First-principles data

| Formula | Space group | Method | Remark | Result | measured |
|---|---|---|---|---|---|
| GaTe | R3m | HSE | - | theoretical min. direct gap 1.57 eV; theoretical band gap with SOC 1.15 eV | GaTe (P63/mmc): smallest direct gap 1.45 eV (film, optical transmission); GaTe (layered, C2/m): band gap 1.66 eV (300 K) |
| CsPr$_2$Te$_2$I$_3$ | Cmcm | r²SCAN | 4f levels left out | theoretical min. direct gap 2.40 eV | - |
| ZnBeAlPN$_4$ | P2$_1$/c | r²SCAN | - | theoretical min. direct gap 4.56 eV | - |
| Bi$_{12}$MnO$_{20}$ | I222 | HSE | - | theoretical min. direct gap 2.49 eV | - |
| Mg2InSbO6 | R3 | HSE | - | theoretical min. direct gap 4.17 eV | - |
| BiAlCl$_4$ | R3 | HSE | - | theoretical min. direct gap 2.61 eV; theoretical band gap with SOC 1.71 eV | - |
| ordered MoTe$_{1.5}$Se$_{0.5}$ | P6$_3$/mmc | HSE | - | theoretical min. direct gap 1.27 eV; theoretical band gap with SOC 1.16 eV | - |
| Rb2MgSiTe2Se2 | Fmm2 | HSE | - | theoretical min. direct gap 2.80 eV; theoretical band gap with SOC 2.50 eV | - |
| SrHgTe2 | P3m1 | HSE | - | theoretical min. direct gap 0.58 eV; theoretical band gap with SOC 0.29 eV | - |
| Li$_6$Tl$_2$TiO$_6$ | R$\bar{3}$ | GGA-PBEsol | - | theoretical min. direct gap 2.09 eV | - |
| Sc$_2$Ge$_3$Cl$_{12}$ | P31m | HSE | - | theoretical min. direct gap 3.79 eV; theoretical band gap with SOC 3.73 eV | - |
| ZnAlPS | Pmn2$_1$ | HSE | - | theoretical min. direct gap 2.93 eV | - |
| HgSn(BO$_3$)$_2$ | R$\bar{3}$ | r²SCAN+rVV10 | - | theoretical min. direct gap 2.70 eV | - |
| NaBaH$_3$ | Pnma | HSE | - | theoretical min. direct gap 3.55 eV | - |
| Bi2ZnO4 | P21/c | HSE | - | theoretical min. direct gap 3.80 eV | - |
| (NH$_4$)$_2$MgRuF$_6$ | I4/m | HSE | - | theoretical min. direct gap 3.72 eV; ρ 3.24 g/cm3 | - |
| LuAgSi$_2$O$_6$ | C2/c | HSE | - | theoretical min. direct gap 4.54 eV; theoretical band gap with SOC 4.36 eV; ρ 5.73 g/cm3; energy above the convex hull of competing phases 26 meV atom⁻¹ | - |
| AgSbO$_3$ | Pn$\bar{3}$ | r²SCAN | - | theoretical min. direct gap 0.75 eV | AgSbO3 (Fd-3m): band gap 2.3 eV (powder, spectroscopic ellipsometry) |
| CsYZn2Te4 | P-3m1 | HSE06+D3 | - | theoretical min. direct gap 1.81 eV; theoretical band gap with SOC 1.26 eV; ρ 5.55 g/cm3; energy above the convex hull of competing phases 71 meV atom⁻¹ | - |
| YHO | Pnma | HSE | - | theoretical min. direct gap 4.72 eV | - |
| perovskite PrGaO$_3$ | - | HSE | 4f levels left out | theoretical min. direct gap 5.57 eV; theoretical band gap with SOC 5.52 eV | - |
| MoW₂TaNaO₁₂ | #15 | HSE | - | theoretical min. direct gap 4.25 eV; ρ 5.19 g/cm3; energy above the convex hull of competing phases 42 meV atom⁻¹ | - |
| AlGeAsO$_6$ | P4$_2$nm | HSE | - | theoretical min. direct gap 3.93 eV; theoretical band gap with SOC 3.93 eV | - |
| BiFeS$_3$ | Pcca | HSE | - | theoretical min. direct gap 1.69 eV; theoretical band gap with SOC 1.57 eV | - |